DFT results

zinc-blende HgSe, -2% biaxial strain in the (111) plane by WC → mean atomic volume 28.5 Å^3/atom; vs experiment: unstrained HgSe (F-43m): volume 28.15 Å³/atom (diffraction)
F3KLi2 (#139) by DFT (LDA) → mean atomic volume 10.8 Å^3/atom
WMo2Se2Te4 (P3m1), -1% biaxial strain in the (0001) plane by optB88-vdW → mean atomic volume 25.4 Å^3/atom
RhW4 (#87) by DFT (r2SCAN) → mean atomic volume 15.6 Å^3/atom
BaIn2P2 (#194) by SCAN+rVV10 → mean atomic volume 27.6 Å^3/atom; vs experiment: BaIn2P2 (P21/m): volume 26.92 Å³/atom (90 K, diffraction)
PdSb2 (Pnnm), -1.2% uniaxial strain along [010] by DFT (r2SCAN) → mean atomic volume 23.8 Å^3/atom; vs experiment: unstrained PdSb2 (Pa-3): volume 22.45 Å³/atom (diffraction)
Al3Ga2Mg3Pd (#189) by DFT-PBEsol → mean atomic volume 17.7 Å^3/atom
spinel CdIn2O4 (Fd-3m), +1% uniaxial strain along [001] by hybrid DFT (HSE06) → mean atomic volume 13.9 Å^3/atom; vs experiment: unstrained CdIn2O4 (Fd-3m): volume 13.75 Å³/atom (diffraction)
AuZn (#141) by DFT (r2SCAN) → mean atomic volume 15.6 Å^3/atom; vs experiment: AuZn (Pm-3m): volume 16.23 Å³/atom (diffraction)
ZrTaSi (P4/nmm) by PET-OMat-S (machine-learned potential) → mean atomic volume 18.3 Å^3/atom
MgHg3S2Te2 (R3m) by OFR2 → mean atomic volume 29.6 Å^3/atom
Heusler Co2FeGa by DFT (r2SCAN) → mean atomic volume 11.4 Å^3/atom; vs experiment: volume 11.80 Å³/atom (diffraction)
Al2AsGa2P3 (#156) by DFT-PBEsol → mean atomic volume 20.9 Å^3/atom
HfPt2Te6 (#148) by r²SCAN+D3(BJ) → mean atomic volume 29.0 Å^3/atom
LaCu4In (F-43m), -1% biaxial strain in the (001) plane by r²SCAN+D3(BJ) → mean atomic volume 16.1 Å^3/atom
AsGaNa (#12), at 3 GPa by HSE12 → mean atomic volume 21.7 Å^3/atom
BMgN2Na (#119) by BLYP → mean atomic volume 15.3 Å^3/atom
Cu2S3SeSnZn (#1), +1% uniaxial strain along [010] by DFT-PBEsol → mean atomic volume 20.2 Å^3/atom
AlAs2Ga3Sb2 (#35) by DFT-PBEsol → mean atomic volume 25.6 Å^3/atom
Al2AsGaP2 (#119) by GFN1-xTB (tight binding) → mean atomic volume 21.8 Å^3/atom
S2Sc3Te2 (#12) by HISS → mean atomic volume 23.6 Å^3/atom
B19 TiPd (Pmma), -1.2% biaxial strain in the (100) plane by DFT (r2SCAN) → mean atomic volume 15.3 Å^3/atom; vs experiment: unstrained TiPd (Pm-3m): volume 16.08 Å³/atom (diffraction)
MnIrCoGe (F-43m), at 12 GPa by DFT (LDA) → mean atomic volume 11.9 Å^3/atom
Sc3Au2Zn3 (P-62m) by DFT-PBEsol → mean atomic volume 18.4 Å^3/atom